How well do first-principles methods describe C20H8F10O4 (P-1)?

### Volume
| source | value | notes |
|---|---|---|
| r2SCAN+rVV10 | 10.32 Å³/atom | calculated |
| expt. | 11.55 Å³/atom | 203 K, diffraction |